Calculated properties

C7H4F2Se [P21/m] (at 1 GPa) was studied in rVV10 (remark: doubtful: the cell isn't fully relaxed), where its cell volume per atom equals 12.4 Å^3/atom.

Within PET-OMat-S (machine-learned potential), Ti2WSi3C6 [P3m1] is found to have a cell volume per atom of 11.8 Å^3/atom.

CoMn [P3m1] was studied in MACE-MPA-0 (machine-learned potential), where its cell volume per atom equals 10.8 Å^3/atom.

Ge2Pb9C5 [R3m] was studied in PET-OMAD-S (machine-learned potential), where its cell volume per atom equals 21.5 Å^3/atom.

TeS [P1] was studied in TM, where its cell volume per atom equals 27.9 Å^3/atom.

NiCo [Pm-3m] was studied in PET-OMat-S (machine-learned potential), where its cell volume per atom equals 10.9 Å^3/atom.

MgLaIrGe2 [I-4m2] (under uniaxial strain of +1.2% in the [001] direction) was studied in r²SCAN, where its cell volume per atom equals 19.8 Å^3/atom.

Pb4S3Te [Amm2] was studied in LDA (remark: doubtful), where its cell volume per atom equals 26.6 Å^3/atom.

Hg5ZnSe5Te [P3] was studied in PBEsol, where its cell volume per atom equals 28.6 Å^3/atom.

Al2Ti2O7 [C2/c] (at 12 GPa) was studied in r²SCAN, where its cell volume per atom equals 10.3 Å^3/atom.

Within HSE06, Cs3K2AuP2 [R-3m] is found to have a cell volume per atom of 35.2 Å^3/atom.

Within PBEsol, Sc3AsS [P2_1/m] is found to have a cell volume per atom of 19.7 Å^3/atom.

Ta2Co3Ir [R-3m] was studied in PET-OMat-S (machine-learned potential), where its cell volume per atom equals 13.5 Å^3/atom.

Within SevenNet-l3i5 (machine-learned potential), Ni7Al [I4/mmm] is found to have a cell volume per atom of 11.0 Å^3/atom.

TlInZn2Bi2 [Cm] was studied in PBEsol, where its cell volume per atom equals 25.3 Å^3/atom.

MgPdAu6 [I4/mmm] ((001)-plane biaxial strain: -2.4%) was studied in PBEsol, where its cell volume per atom equals 16.4 Å^3/atom.

WSbBi [I4/mmm] was studied in rev-vdW-DF2, where its cell volume per atom equals 25.6 Å^3/atom.

Ta5AgIn4 [P4/mmm] (under 16 GPa pressure) was studied in PBEsol, where its cell volume per atom equals 17.0 Å^3/atom.

Within SOGGA, ScTiHf2Pd12 [I4/mmm] (under uniaxial strain of -1.5% in the [100] direction) is found to have a cell volume per atom of 14.9 Å^3/atom.

Within r²SCAN, Rh2ZnPdBi8 [Fmmm] is found to have a cell volume per atom of 26.1 Å^3/atom.

Cu2InBi2 [P2_1/m] was studied in PET-OMat-S (machine-learned potential), where its cell volume per atom equals 23.4 Å^3/atom.

sodium hexafluorozirconate (Na2ZrF6) [P-31m] was studied in PBEsol, where its cell volume per atom equals 14.0 Å^3/atom. In the lab, Na2ZrF6 (P21/c) shows a volume of 13.34 Å³/atom (diffraction).

Within PBEsol, Ba2MgHgO4 [P2/m] is found to have a cell volume per atom of 22.7 Å^3/atom.

Within rev-vdW-DF2, alpha-mercury sulfide ((11-20)-plane biaxial strain: -1.5%) is found to have a cell volume per atom of 24.1 Å^3/atom. As measured, unstrained HgS (P3221) has a volume of 23.55 Å³/atom (diffraction).

Within MACE-MPA-0 (machine-learned potential), Rb2CuNiCl6 [P-3m1] ((0001)-plane biaxial strain: +1%) is found to have a cell volume per atom of 26.7 Å^3/atom.

CrCl3 [Pm-3m] was studied in SevenNet-0 (machine-learned potential) (remark: not the ground state), where its cell volume per atom equals 27.3 Å^3/atom. In the lab, CrCl3 (P3212) shows a volume of 22.60 Å³/atom (diffraction).

Within r²SCAN, Ta2Hf5 [C2/m] is found to have a cell volume per atom of 21.0 Å^3/atom.

NiLi8 [I4/mmm] was studied in MACE-MPA-0 (machine-learned potential), where its cell volume per atom equals 17.0 Å^3/atom.

Within SevenNet-l3i5 (machine-learned potential), V3B2 [P4/mbm] (+0.8% biaxial strain in the (001) plane) is found to have a cell volume per atom of 10.0 Å^3/atom. Experiment gives unstrained V3B2 (P4/mbm) a volume of 10.02 Å³/atom (diffraction).

Within PBEsol, Nb5Ir7 [Pmm2] (under uniaxial strain of +2.4% in the [010] direction) is found to have a cell volume per atom of 15.5 Å^3/atom.

Nb6Cr5Ni [Immm] (under uniaxial strain of -2.4% in the [001] direction) was studied in MACE-MPA-0 (machine-learned potential), where its cell volume per atom equals 14.9 Å^3/atom.

BaSrRu2O6 [P6_3/mmc] (under 4 GPa pressure) was studied in PET-OMAD-S (machine-learned potential), where its cell volume per atom equals 12.5 Å^3/atom.